{"compound": "α-GeSe", "space_group": "Pnma", "system": "-2% biaxial strain in the (100) plane", "method": "DFT-LDA", "mean atomic volume [Å³/atom]": 21.1, "measured": "unstrained GeSe (Pnma): volume 22.57 Å³/atom (diffraction)"}
{"compound": "orthorhombic SnSi2CGe2", "space_group": "Imm2, no. 44", "method": "DFT (PBE)", "lattice parameter along the a axis [Å]": 3.837, "lattice parameter b [Å]": 11.31, "c-axis length [Å]": 5.419, "mass density [g/cm³]": 4.693, "nearest-neighbor distance averaged over all atoms [Å]": 2.132, "shortest bond length from C to its first coordination sphere [Å]": 1.893}
{"compound": "hexagonal Cd2MgS3", "space_group": "P6_3mc, no. 186", "system": "under biaxial strain of -2% in the (10-10) plane", "method": "DFT (PBE)", "E_strained − E_unstrained [meV/atom]": 5.270, "mean in-plane stress σ_∥ (positive = tensile) [GPa]": -1.555}
{"compound": "trigonal ReTaS3Te", "space_group": "P3m1, no. 156", "method": "r2SCAN+D3(BJ)-ATM", "formation energy [eV/atom]": -0.71}
{"compound": "cubic SnInAu", "space_group": "F-43m, no. 216", "method": "r2SCAN meta-GGA", "formation energy [eV/atom]": -0.20}
{"compound": "rhombohedral Al3TiO6", "space_group": "R3, no. 146", "system": "under biaxial strain of +2.25% in the (0001) plane", "method": "rev-vdW-DF2", "electronic density of states near the Fermi level (within about 0.2 eV) [states/eV per atom]": 0.498, "near-E_F spin polarization [%]": 100, "largest local spin magnetic moment μ_spin [μ_B]": 0.869, "E_strained − E_unstrained [meV/atom]": 13.53, "mean in-plane stress σ_∥ (positive = tensile) [GPa]": 10.48}
{"compound": "CuZnO2", "space_group": "R3m", "method": "DFT (PBE)", "electronic density of states near the Fermi level (within about 0.2 eV) [states/eV per atom]": 0.640, "average Fermi velocity [10⁵ m/s]": 2.354}
{"compound": "InGa2N3", "space_group": "I-4m2", "system": "+2% uniaxial strain along [001], other dimensions held", "method": "PBE0@PBE", "calculated minimum direct band gap [eV]": 2.274}
{"compound": "As4P3Cl3", "space_group": "Pc", "system": "+0.75% biaxial strain in the (001) plane", "method": "PBE+D3", "harmonic mean of the directional hole effective masses [m0]": 1.337}
{"compound": "trigonal VNbTaN3", "space_group": "P3m1, no. 156", "method": "DFT (PBEsol)", "remark": "doubtful: it includes the strain energy of another functional's geometry", "formation energy [eV/atom]": -1.29}
{"compound": "tetragonal ZrHfO4", "space_group": "I4_1/a, no. 88", "method": "DFT (PBEsol)", "E − E(Pmmn) [meV/atom]": -0.17}
{"compound": "Sr3ZrHf2O9", "space_group": "P4/mmm", "method": "DFT-LDA", "mean atomic volume [Å³/atom]": 13.6}